| formula | symmetry | system | theory | remark | result | experiment |
|---|---|---|---|---|---|---|
| CaHfFe4 | P-6m2, #187 | spins ferromagnetic | PBE | - | lattice parameter a 5.051 Å; c-axis length 8.213 Å; theoretical density 8.088 g/cm³; ⟨dNN⟩ 2.656 Å | - |
| InAl2N3 | Immm, #71 | - | GW (G0W0 from PBE) | - | calculated minimum direct band gap 3.442 eV | - |
| PtCoOSe | R3m, #160 | - | PET-OMAD-S (machine-learned potential) | - | V/N 13 A^3/atom | - |
| CdAg | Pm-3m | - | r²SCAN | - | V/N 19 A^3/atom | volume 18.46 Å³/atom (diffraction) |
| TiMoN | P21/c, #14 | - | PET-OMAD-S (machine-learned potential) | - | E_form -1.0 eV/atom | - |
| TiP | P-6m2 | - | PBEsol | - | electronic DOS in a window of about ±0.4 eV centered on the Fermi energy 0.777 states/eV per atom; spin polarization P close to the Fermi level 0.81 %; maximum local spin moment 0.397 Bohr magnetons; energy relative to the P63/mmc phase 73.34 meV atom⁻¹ | - |
| 4H-SiC | P63mc, #186 | started as P63mc | PBE | - | energy relative to the R3m phase 0.24 meV atom⁻¹ | - |
| GeInSbTe4 | - | nanosheet | PBEsol | doubtful | CBM depth below vacuum 5.1 eV | - |
| MgSnN2 | P3m1, #156 | - | HSEsol | - | calculated band gap 0.5 eV | MgSnN2 (alloy, Fm-3m): band gap 2.3 eV |
| ordered PbS0.375Se0.625 | Pm, #6 | -1.6% biaxial strain in the (001) plane | HSE06 | - | calculated band gap 0.7 eV | - |
| In2Al2N3Sb | P3m1, #156 | -3% biaxial strain in the (0001) plane, other dimensions held | r2SCAN+D3(BJ) | - | electronic DOS in a window of about ±0.2 eV centered on the Fermi energy 0.113 states/eV per atom; energy relative to the unstrained structure 29.71 meV atom⁻¹; average of the two in-plane principal stresses (tension taken as positive) -10.17 GPa | - |
| InHF2 | P4/mmm, #123 | -1.6% biaxial strain in the (001) plane | PBEsol | - | CBM effective mass 0.29 m₀ | - |
| PdFeCoNi | Pmmm | - | PBE | - | V/N 12 A^3/atom | - |
| Li2TaO2 | C2/m | on the lattice of Li2VO2 | PBE | - | electronic DOS in a window of about ±0.4 eV centered on the Fermi energy 0.208 states/eV per atom | - |
| HfVN2 | P-6m2 | - | PET-OMAD-S (machine-learned potential) | - | V/N 10 A^3/atom | - |
| CaIn | Pm-3m, #221 | +1% uniaxial strain along [111] | r²SCAN | - | calculated band gap 0.0 eV | - |
| Li2CoGe2O6 | Fdd2, #43 | - | r²SCAN | - | net magnetic moment μ 0.3 μ_B/atom | - |
| B2 VRu | - | +2% biaxial strain in the (001) plane | r²SCAN | - | electronic DOS in a window of about ±0.2 eV centered on the Fermi energy 1.552 states/eV per atom; average Fermi velocity 3.017 10⁵ m/s; energy relative to the unstrained structure 9.828 meV atom⁻¹; average of the two in-plane principal stresses (tension taken as positive) 5.299 GPa | - |
| LiCuS | F-43m, #216 | at 12 GPa | PBEsol+D3(BJ) | - | V/N 12 A^3/atom | - |
| Hf2MoNb2N5 | I4mm | - | PBE | - | E_form -1.2 eV/atom | - |
| HgGaSn2O6 | R3, #146 | - | PBE+U | - | electronic DOS in a window of about ±0.2 eV centered on the Fermi energy 0.109 states/eV per atom | - |
| Ca3TiO5 | I4/mcm | - | PBEsol | - | hole effective mass (harmonic mean over directions) 1.273 m₀ | - |
| InGaSeTe2 | R3m, #160 | - | rVV10 | - | electronic DOS in a window of about ±0.2 eV centered on the Fermi energy 0.443 states/eV per atom | - |
| PdNi3Ge2Si2 | Pm, #6 | - | LDA | - | electronic DOS in a window of about ±0.2 eV centered on the Fermi energy 0.299 states/eV per atom | - |